Benchmark for Ba5(BO3)3F (Pnma)

### Band gap
| source | value | notes |
|---|---|---|
| PBE0 | 6.35 eV | calculated |
| HSE06 with spin-orbit coupling, on the r2SCAN structure | 5.68 eV | calculated |
| optB88-vdW | 4.13 eV | calculated |
| DFT-PBEsol | 4.11 eV | calculated |
| vdW-DF-cx | 4.28 eV | calculated |
| HSE06, on the r2SCAN structure | 5.67 eV | calculated |
| vdW-DF3-opt2 | 4.06 eV | calculated |
| DFT-PBE | 4.02 eV | calculated |
| r2SCANh, on the r2SCAN structure | 5.45 eV | calculated |
| DFT-r2SCAN | 4.63 eV | calculated |
| DFT (LDA) | 4.15 eV | calculated |
| SCAN | 4.59 eV | calculated |
| optB86b-vdW | 4.18 eV | calculated |
| DFT-HSE06 | 5.68 eV | calculated |
| experiment | 5.3 eV | optical gap, orthorhombic, Sr5(BO3)3F type, single crystal, 300 K, optical absorption |
| experiment | 5.42 eV | optical gap, orthorhombic, Sr5(BO3)3F type, single crystal, 80 K, optical absorption |

### Volume
| source | value | notes |
|---|---|---|
| DFT (LDA) | 15.2 Å³/atom | calculated |
| r2SCAN0 | 16.04 Å³/atom | calculated |
| DFT-PBE | 16.69 Å³/atom | calculated |
| DFT-HSE06 | 16.32 Å³/atom | calculated |
| B3LYP | 16.95 Å³/atom | calculated |
| DFT-PBEsol | 15.86 Å³/atom | calculated |
| BLYP | 17.44 Å³/atom | calculated |
| LAK | 16.59 Å³/atom | calculated |
| revPBE+D3 | 16.36 Å³/atom | calculated |
| DFT-r2SCAN | 16.21 Å³/atom | calculated |
| PBE0 | 16.32 Å³/atom | calculated |
| vdW-DF2 | 17.28 Å³/atom | calculated |
| rev-vdW-DF2 | 16.06 Å³/atom | calculated |
| rVV10 | 16.39 Å³/atom | calculated |
| experiment | 16.12 Å³/atom | 293 K, diffraction |